Computed values

At the r2SCAN+D3(BJ) level, AgBr4CuRb [P42/mmc] (ε_biax = -1% in the (100) plane) (remark: doubtful) shows a density of states within about 0.4 eV of the Fermi energy of 0.172 states/eV per atom.

According to GGA-PBE, C2HfSi [P3m1] (-2% uniaxial deformation along [0001]) has an effective mass of electrons of 0.30 m0.

At the GGA-PBE level, CdHgS3Zn [P3m1] shows a formation energy of -0.49 eV per atom.

According to GGA-PBE, MnSiSb2 [P3m1] (+3% biaxial strain in the (0001) plane, other dimensions held) has a total magnetic moment per atom of 0.90 μ_B/atom.

According to LDA, O4SiZr [Cmmm] has a lowest ω_opt(Γ) (< 0 if imaginary) of 128.5 cm⁻¹.

At the rev-vdW-DF2 level, GaGe2SbTe5 [P3m1] shows a density of states within about 0.2 eV of the Fermi energy of 0.299 states/eV per atom.

According to GGA-PBE, HfV2C2Si [P3m1] (-3.6% biaxial strain in the (0001) plane) has a volume per atom of 11.7 Å³ per atom.

According to RPBE, Fe3Co2Cu7 [P-4m2] has a density of states within about 0.4 eV of the Fermi energy of 0.832 states/eV per atom, a spin polarisation in the vicinity of the Fermi level of -64.81 % and a largest atomic spin magnetic moment of 2.777 Bohr magnetons.

At the LDA level, Y2Ge2O5 [P-3m1] shows an effective mass of electrons of 0.41 m0.

According to LDA, ordered HfS1.75Se0.25 [P3m1] (ε_biax = -1.5% in the (0001) plane) has an effective mass of electrons of 0.42 m0.

According to GGA-PBE, Zn6SiGeO2 [Imm2] has a formation energy of -0.22 eV per atom.

At the HSE06@PBE level, rutile O2Sn (+1.2% shear, axes [001] and [100]) shows a theoretical energy gap of 2.72 eV. Measurements on unstrained O2Sn (tetragonal, P42/mnm) find a band gap of 3.54 eV (300 K).

At the LDA level, a sheet of Ga3SeTe2 (ε_biax = +1.5% in plane) shows an energy difference ΔE with respect to the unstrained lattice of 3.342 meV per atom and an average in-plane stress σ2D (+ tensile, − compressive) of 0.920 N/m.

According to MACE-MPA-0 (machine-learned potential), MnSe [R-3m] has a volume per atom of 20.1 Å³ per atom. In the lab, MnSe (P63mc) shows a volume of 24.70 Å³/atom (diffraction).

According to r2SCAN+D4, ordered AlTe0.5Se0.25S0.25 [P3m1] (pressurized to 2 GPa) has a volume per atom of 25.7 Å³ per atom.

According to GGA-PBE, B2Co5Fe3Y2 [P6/mmm] has a total magnetic moment per atom of 0.88 μ_B/atom.